With DFT-LDA, we obtain for K2ZnO2 (space group I4/mmm) a calculated bandgap of 2.2 eV.
Calculations on Ti4AuC2S (space group P-6m2) with DFT-LDA yield a calculated bandgap of 0.0 eV.
With DD-r2SCANH, we obtain for Sr$_3$CaN$_2$F$_2$ (space group R$\bar{3}$m, no. 166) a calculated bandgap of 3.3 eV.
With HSE06 hybrid DFT, we obtain for TiCu$_3$Al$_2$ (space group P4/mmm, no. 123) a calculated bandgap of 0.0 eV.
Calculations on K$_2$HfCl$_2$I$_4$ (space group C2/m, no. 12) ([001] axis strained uniaxially by -2.4%) with GW (G0W0@r2SCAN) yield a calculated bandgap of 4.3 eV.
In experiments on Al0.8Sc0.2N (alloy, P63mc), the band gap is 5.0 eV (film, absorption edge from spectroscopic ellipsometry). With r2SCANh, we obtain for ScAl$_4$N$_5$ (space group I$\bar{4}$m2, no. 119) a calculated bandgap of 3.8 eV.
Calculations on Ge$_3$Si (space group R3m, no. 160) ((0001) in-plane biaxial strain of +2%) with HSE06 hybrid DFT yield a calculated bandgap of 0.6 eV.
In experiments on unstrained LiO (P63/mmc), the optical gap is 3.0 eV (powder, 295 K, UV/Vis diffuse reflectance). With GGA-PBEsol, we obtain for lithium peroxide (LiO) (space group P$\bar{6}$2m, no. 189) (+3% uniaxial deformation along [1$\bar{1}$00], cell otherwise fixed) a calculated bandgap of 1.9 eV.
With PBE0, we obtain for Ga$_6$ScAlO$_{12}$ (space group R$\bar{3}$, no. 148) a calculated bandgap of 5.5 eV.
Calculations on InGa$_3$Al$_2$As$_6$ (space group Pmm2, no. 25) (cell parameters taken from InGa$_3$Al$_2$P$_6$) with DFT-LDA yield a calculated bandgap of 0.9 eV.
With LAK, we obtain for CaAu$_2$GeS$_4$ (space group I222, no. 23) a calculated bandgap of 1.7 eV.
Calculations on HgZnTe2 (space group P-4m2) (-1.5% biaxial strain in the (001) plane) with HSE06 hybrid DFT yield a calculated bandgap of 0.9 eV.
Calculations on Au2Pt (space group Immm) with HSE06 hybrid DFT yield a calculated bandgap of 0.0 eV.
With HSE06+D3(BJ), we obtain for Sn2PtS3Se3 (space group P3m1) (-2.4% uniaxial strain along [0001]) a calculated bandgap of 0.7 eV.
Calculations on TlCdSbCl$_6$ (space group P312, no. 149) with HSE06 hybrid DFT yield a calculated bandgap of 3.8 eV.
Experimentally, MgNb2O6 (Pbcn) has an optical gap of 4.2 eV (single crystal, 15 K, optical absorption edge). Calculations on magnesium niobate (MgNb$_2$O$_6$) (space group C2/m, no. 12) with GGA-PBEsol yield a calculated bandgap of 3.9 eV.
With HSE06 hybrid DFT, we obtain for BaSrMg$_2$ (space group P4/mmm, no. 123) a calculated bandgap of 0.0 eV.
With DD-RSH-CAM, we obtain for sodium metaborate (NaBO$_2$) (space group Cmc2$_1$, no. 36) ([010] axis strained uniaxially by -1.5%) a calculated bandgap of 9.3 eV.
With r2SCAN meta-GGA, we obtain for Rh2Cd3In (space group Fmmm) a calculated bandgap of 0.0 eV.
Calculations on ScZrPSe (space group R3m) with HSE06 hybrid DFT yield a calculated bandgap of 0.0 eV.
With HSE06 hybrid DFT, we obtain for CuHg$_2$ScTe$_4$ (space group Cm, no. 8) a calculated bandgap of 1.1 eV.
With r2SCAN-L, we obtain for Rh$_3$Pt$_3$Au$_2$Zn$_4$ (space group I4/mmm, no. 139) a calculated bandgap of 0.0 eV.
Experiment gives CuBiS2 (Pnma) a band gap of 1.65 eV (approximate value). Calculations on CuBiS$_2$ (space group I$\bar{4}$2d, no. 122) with HSE06 hybrid DFT yield a calculated bandgap of 1.1 eV.
Experimentally, BAs (cubic (zinc blende), F-43m) at ambient pressure has a band gap of 1.82 eV (single crystal, 300 K, UV-visible absorption). With HSE06 hybrid DFT, we obtain for w-boron arsenide (at 12 GPa) a calculated bandgap of 1.7 eV.
With sX-LDA, we obtain for Cd$_2$In$_2$O$_5$ (space group R3m, no. 160) (cell parameters taken from Zn$_2$In$_2$O$_5$) a calculated bandgap of 1.9 eV.
Calculations on Hg$_6$S$_2$Se$_3$Te (space group P3m1, no. 156) with r2SCAN+rVV10 yield a calculated bandgap of 0.0 eV.
Calculations on Ga2AlPAs2 (space group I-4m2) (at 2 GPa) with PBEsol+D3(BJ)+SOC yield a calculated bandgap of 1.2 eV.
Calculations on CsErS$_2$ (space group R$\bar{3}$m, no. 166) ((0001) in-plane biaxial strain of +1.2%) with HSE06 hybrid DFT yield a calculated bandgap of 3.2 eV.
Calculations on Be$_2$Cd$_2$SeTe$_3$ (space group Amm2, no. 38) with HSE06 hybrid DFT yield a calculated bandgap of 1.9 eV.
Calculations on La$_2$YTl$_3$Se$_6$ (space group C2/m, no. 12) with HSE06 hybrid DFT yield a calculated bandgap of 2.1 eV.
Calculations on Hg$_4$Se$_3$S (space group Amm2, no. 38) (at 3 GPa) with DFT-LDA yield a calculated bandgap of 0.0 eV.
Calculations on RuNO$_2$F$_6$ (space group Cmmm, no. 65) (at 6 GPa) with r2SCANh yield a calculated bandgap of 3.0 eV.